First-principles data

Calculations on Ga3NO3 in P63/m, No. 176 ((0001) biaxial strain, ε = -0.5%) with GGA-PBEsol yield a V/N of 13.0 Å³ per atom.
With DFT-LDA, we obtain for vacancy-ordered double perovskite cesium hexachlorostannate(IV) a computed Eg^dir of 1.940 eV. As measured, it has an optical gap of 4.4 eV (cubic vacancy-ordered perovskite, powder, optical absorption).
Calculations on ordered Sn0.5Ge0.5F4 in C2/m, No. 12 with DFT-LDA yield a V/N of 11.6 Å³ per atom.
With PBE+U, we obtain for Li2VOF5 in P31 a V/N of 10.6 Å³ per atom.
With GGA-PBE, we obtain for cobalt monosilicide (CoSi) in F-43m, No. 216 a formation energy from the elements of 0.40 eV per atom. As measured, CoSi (FeSi type, P213) has a formation enthalpy of -24 kcal/mol.
With MACE-MPA-0 (machine-learned potential), we obtain for CdSnMgO3 in Pmm2, No. 25 a wavenumber of the lowest-lying optical phonon at the Brillouin zone centre (negative if imaginary) of 24.35 cm^-1.
With HSE06@PBE, we obtain for Cd6SSe5 in Cm, No. 8 a computed band gap Eg of 1.38 eV.
With DFT-LDA, we obtain for WMo2TiSe8 in P-6m2 a DOS near EF (about ±0.4 eV) of 0.176 states/eV per atom.
With DFT-LDA, we obtain for V2HfSi in Fm-3m (+3% uniaxial strain along [001], other dimensions held) (remark: doubtful) a DOS near EF (about ±0.2 eV) of 1.043 states/eV per atom and a mean Fermi speed of 1.833 10⁵ m/s.
With GGA-PBEsol, we obtain for W4ZrN5 in I4/m (at 3 GPa) a lattice parameter a of 6.893 Å, a lattice parameter c of 4.406 Å, a calculated density of 14.22 g cm⁻³, an average nearest-neighbor distance of 2.091 Å and an average Zr-site bond length (6 nearest neighbors) of 2.184 Å.
Calculations on ordered Ti0.5Zr0.5C in P4/mmm, No. 123 with GGA-PBEsol yield a DOS near EF (about ±0.2 eV) of 0.158 states/eV per atom and a mean Fermi speed of 4.832 10⁵ m/s.
Calculations on a 2D sheet of zirconium(IV) selenide (ZrSe2) (+2.4% uniaxial strain along the shortest lattice vector, other dimensions fixed) with GGA-PBEsol yield a wavenumber of the lowest-lying optical phonon at the Brillouin zone centre (negative if imaginary) of 102.2 cm^-1.
Calculations on a 2D sheet of ordered MoS0.5Se1.5 (strained -1.6% along both in-plane axes) with DFT-LDA (remark: doubtful) yield an ionization energy of 5.90 eV.
With GGA-PBE, we obtain for La4N2O3 in Pnnm, No. 58 a formation energy from the elements of -2.43 eV per atom.
With GGA-PBE, we obtain for a 2D sheet of Cu2Sb2Se5 (strained -1% along both in-plane axes) an average nearest-neighbor distance of 2.682 Å, a separation of the outermost nuclei along the surface normal of 12.73 Å, a shortest Cu–X distance (X in the first shell) of 2.603 Å and a maximum first-shell bond length around copper of 2.647 Å.
With r2SCAN meta-GGA, we obtain for Cs2KAsI6 in Fm-3m, No. 225 a calculated density of 3.991 g cm⁻³, an average nearest-neighbor distance of 3.213 Å, a lattice parameter a of 12.38 Å and an average As-site bond length (6 nearest neighbors) of 2.862 Å.
With DFT-LDA, we obtain for ordered Ba0.5Sr0.5O10 in P422, No. 89 (-1% [110] uniaxial strain) a DOS near EF (about ±0.4 eV) of 0.581 states/eV per atom.
With rVV10, we obtain for Pb2LaTaO6 in Pmm2 (remark: doubtful) a harmonic mean of the directional hole effective masses of 1.185 m0.
Calculations on Cs3KAg2Sb2 in Pm (-1.5% biaxial strain in the (001) plane) with GGA-PBE yield a maximum first-shell bond length around cesium of 5.006 Å and an ε⊥ (normal to the (001) plane) of 2.060 %.
With WC, we obtain for PtNiCuAl3 in P4mm, No. 99 a DOS near EF (about ±0.2 eV) of 0.297 states/eV per atom.
With optB88-vdW, we obtain for ordered Ge0.125Sn0.875 in P-43m, No. 215 a DOS near EF (about ±0.2 eV) of 0.103 states/eV per atom.
With r²SCAN+rVV10, we obtain for GeBiSb3Te7 in P3m1 (+1.5% biaxial strain in the (0001) plane, other dimensions held) an average nearest-neighbor distance of 3.041 Å, a shortest Sb–X distance (X in the first shell) of 3.020 Å and a maximum first-shell bond length around antimony of 3.204 Å.
With DFT-LDA, we obtain for GST-124 (GeSb2Te4) in I-4m2, No. 119 a V/N of 30.8 Å³ per atom.
Calculations on CdZn7S6Te2 in P3m1, No. 156 ((11-20) biaxial strain, ε = +1%) with Stillinger-Weber (force field) yield an elastic strain energy of 2.128 meV atom⁻¹ and a mean biaxial stress (tension positive) of 1.473 GPa.